LDA (VWN) run on PbCl2 in Fm-3m, (110) surface, 9.8 Å film finished: computed band gap = 3.3 eV [observed: bulk PbCl2 (orthorhombic, Pnma): band gap 4.86 eV (5 K, from n=1 and n=2 excitons, assumed hydrogenic, exciton series)]
r2SCAN+rVV10 run on CrSiTe3 (chromium silicon telluride) in R-3 finished: computed band gap = 0.6 eV [observed: band gap 0.4 eV (layered rhombohedral R-3, single crystal, 300 K, UV-visible absorption)]
PW91 run on NiFe, (110) film, about 9 Å thick ({100} on the underlying cubic axes), with Al for the outermost Fe finished: computed band gap = 0.0 eV
PBE run on YCo2Ge2 in I4/mmm finished: computed band gap = 0.0 eV
HSE06 run on rocksalt lead telluride (001) surface in Fm-3m, 19.7 Å thick film finished: computed band gap = 1.5 eV [observed: bulk PbTe (rock salt, Fm-3m): band gap 0.19 eV (4 K, earlier experiment)]
r2SCAN+SOC run on 1T-TiSSe in P3m1, freestanding sheet, 5 layers thick finished: computed band gap = 0.0 eV
HSE06 run on ordered Hf0.5Zr0.5O2 in Pc finished: computed band gap = 5.5 eV
r2SCAN run on InS (indium monosulfide) in P63/mmc, freestanding sheet, 3 layers thick finished: computed band gap = 1.6 eV [observed: bulk InS (orthorhombic, Pnnm): band gap 2.11 eV (single crystal, 10 K, optical absorption)]
PBE0@PBE run on skippenite (Bi2Se2Te) in R-3m finished: computed band gap = 1.5 eV [observed: Bi2Se2Te (alloy, R-3m): band gap 0.25 eV (ARPES at 10-80 K)]
PBEsol run on YNbO4 in P21 finished: computed band gap = 2.6 eV [observed: YNbO4 (C2/c): optical gap 4.3 eV (luminescence excitation spectrum)]
r2SCAN run on Sr6AlInN6 in P-6 finished: computed band gap = 0.8 eV
LDA run on Ti3CN2 (001) surface in I4/mmm, 12.7 Å thick film finished: computed band gap = 0.0 eV
HSE06@PBE run on ordered In0.5Ga0.25Al0.25P (11-20) surface in P3m1, 4.0 Å thick film finished: computed band gap = 2.8 eV [observed: bulk In0.5Ga0.25Al0.25P (alloy, F-43m): band gap 2.25 eV (disordered alloy, at direct-indirect crossover composition)]
PBEsol run on ferroelectric LiNbO3 in R3c finished: computed band gap = 3.5 eV [observed: optical gap 3.78 eV (ferroelectric, direct, optical absorption)]
HSE03 run on SnGeO4 in P21/c finished: computed band gap = 2.6 eV
HSE06 run on intermetallic SrCa2MgPb2 (100) surface in Pmn21, 10.2 Å thick film (remark: doubtful: the step to a band edge, which was taken from another method's bands, may not hold here) finished: computed band gap = 0.0 eV
LDA run on Si3C2Sn in Cmc21 finished: computed band gap = 0.0 eV
PBEsol run on InGaAl4N6 in Cm finished: computed band gap = 2.2 eV
HSE06 run on NiAs-type magnesium telluride in P63/mmc finished: computed band gap = 1.5 eV [observed: MgTe (F-43m): band gap 3.6 eV]
HSE06@PBE run on HfOS (hafnium oxysulfide) in P213, (001) surface plane, 11.3 Å thick film finished: computed band gap = 3.3 eV
PBE run on Na3As-type sodium phosphide (0001) surface, 8.8 Å thick film finished: computed band gap = 0.5 eV
HSE06@PBE run on Ga2SeS in P63mc, sheet, 4 layers finished: computed band gap = 1.9 eV
PBE0@PBE run on LiAsSe2 (010) surface in Cc, 10.8 Å thick film finished: computed band gap = 2.1 eV [observed: bulk LiAsSe2 (Cc): band gap 1.06 eV (powder)]
PBE run on Sn2CGe (11-20) surface in R3m, 6.0 Å thick film finished: computed band gap = 0.2 eV
PBEsol run on ordered InP0.2As0.8 (100) surface in I-4, 9.6 Å thick film finished: computed band gap = 0.9 eV
PBEsol run on ordered Ca0.5Sr0.5ZrO3 in Amm2 finished: computed band gap = 3.5 eV
LDA run on BaTa2O6 (barium metatantalate) in Pbam finished: computed band gap = 2.8 eV [observed: BaTa2O6 (orthorhombic): band gap 4.1 eV]
r2SCAN+rVV10 run on MgRuN2 in R3m, (11-20) surface, 8.2 Å film (remark: doubtful: the gap is so narrow that the bands may be crossed or inverted) finished: computed band gap = 0.1 eV
HSE06 run on MgZnO2 in P3m1, (11-20) surface, 9.8 Å film finished: computed band gap = 3.8 eV [observed: Mg0.5Zn0.5O (alloy): band gap 4.5 eV (film)]
HSE06@PBE run on ordered Cs0.5K0.5F (110) surface in P4/mmm, 11.4 Å thick film finished: computed band gap = 6.2 eV
PBEsol run on PtPdSe2S2 in P21/c finished: computed band gap = 0.3 eV
PBE+D3 run on chalcopyrite copper indium diselenide (110) surface in I-42d, 6.2 Å thick film finished: computed band gap = 0.9 eV [observed: bulk CuInSe2 (I-42d): band gap 1.04 eV (298 K)]